compound	symmetry	system	lab value	method	remark	result
TaNbMo3	No. 160	-	-	PET-OMat-S (machine-learned potential)	without LO-TO splitting	highest Γ-point phonon frequency 238 cm-1
Au4Ga2Sn4BiSb	No. 111	-	-	PBE	doubtful	density of states N(E) averaged over approximately EF ± 0.4 eV 0.489 states/eV per atom
YAuZn4	P6/mmm	-	-	PBEsol	doubtful: it includes the strain energy of another functional's geometry	formation enthalpy -0.34 eV per atom
trigermanium tetranitride (Ge3N4)	No. 220	Se incorporated on the N sublattice, 1 of 16 replaced	-	PBE	-	unit cell dimension a 7.046 Å; mean dopant–neighbour distance over the 3 closest atoms 2.361 Å; volume change per atom 6.581 %
Mn3Ir	No. 194	-	-	r²SCAN+rVV10	-	density of states N(E) averaged over approximately EF ± 0.2 eV 1.029 states/eV per atom
MgCdZn3O5	No. 8	-	-	PBEsol	-	average volume per atom 12.6 Å³ per atom
Pb2SnSe2Te	Imm2	(010) surface, 12.4 Å film	-	HSE06@PBE	-	electron affinity 3.42 eV
InAlN2	No. 156	Zn incorporated on the Al sublattice (site 2 of 2), 1 of 8 replaced	-	PBEsol	-	unit cell dimension a 3.321 Å; cell length c 10.85 Å; mean dopant–neighbour distance over the 4 closest atoms 2.071 Å; volume change per atom 0.339 %
wolframite-type scandium orthotantalate (0 0 1) surface	No. 13	5.2 Å slab	-	PBEsol	-	ionization energy 6.86 eV
Mg6CdHgF16	No. 12	-	-	PBEsol	doubtful	hole effective mass (harmonic mean over directions) 5.944 m₀
PtGeSb2Te5	P3m1	neutral Sb vacancy (site 2 of 2), 36-atom cell	-	rev-vdW-DF2	-	mean outward displacement of first-shell atoms from the defect site -0.114 Å; maximum host-atom displacement 0.202 Å
diantimony triselenide (Sb2Se3)	-	Ge incorporated on the Sb sublattice (6-fold site) in a sheet, 12.5% Ge doping	-	PBEsol	-	E_vac − EF 5.09 eV
TaNbO5	P21/m	-	-	PBEsol	-	unit cell dimension a 3.899 Å; lattice parameter b 3.833 Å; cell length c 12.95 Å; ρ 6.071 g/cm³; average distance from each atom to its closest neighbor 1.889 Å; β (conventional cell) 90.12 °
InGa3PAs3	Pm	-	-	HSE06@PBE	-	theoretical band gap Eg 1.08 eV
Ta3CN2 (0 1 0) surface	No. 38	18.3 Å slab	-	PBE	doubtful: it includes the strain energy of another functional's geometry	surface energy per unit area 3.28 J/m^2
chalcopyrite silver aluminium diselenide	-	-	volume 23.83 Å³/atom (diffraction)	PBEsol	-	average volume per atom 24.1 Å³ per atom
SnSi	-	thin (100)-oriented layer, ~11 Å thick, outermost Si replaced by In	-	PBE+rVV10L	-	E_vac − EF 3.94 eV
NbWTe4	No. 8	freestanding sheet, thickness 1 layer	-	PBE+D3(BJ)	-	cleavage energy Ecl 0.69 J/m^2
Cd3HgSSe3	No. 160	-	-	PET-OMat-S+D3(BJ) (machine-learned potential)	-	G_VRH 13.81 GPa; modulus of elasticity (Hill average) 38.01 GPa; C11 75.33 GPa; C12 42.20 GPa; C13 37.45 GPa; C33 76.78 GPa
lanthanum yttriate (LaYO3)	No. 164	N incorporated on the O sublattice (next to 4 Y), 1 of 18 replaced	-	HSE06@PBE	-	theoretical maximum gap around the Fermi energy 3.535 eV; theoretical occupied-unoccupied gap 1.601 eV; total spin moment per cell 1 Bohr magnetons; maximum local spin moment 0.215 Bohr magnetons
TaNb5O15	P1	-	-	r²SCAN+D3(BJ)-ATM	doubtful: it includes the strain energy of another functional's geometry	formation enthalpy -2.87 eV per atom
yttrium orthoniobate (YNbO4)	No. 13	(0 1 0) slab, 10.8 Å slab	bulk YNbO4 (monoclinic fergusonite, C2/c): band gap 4.56 eV (powder, 300 K, diffuse reflectance)	PBEsol	-	theoretical Eg (direct) 3.309 eV
WMo3C4	No. 25	-	-	PBE	-	unit cell dimension a 2.828 Å; lattice parameter b 5.831 Å; cell length c 5.049 Å
L12 MnZn3	-	-	-	optB86b-vdW	not the ground state	net magnetic moment μ 0.63 Bohr magnetons per atom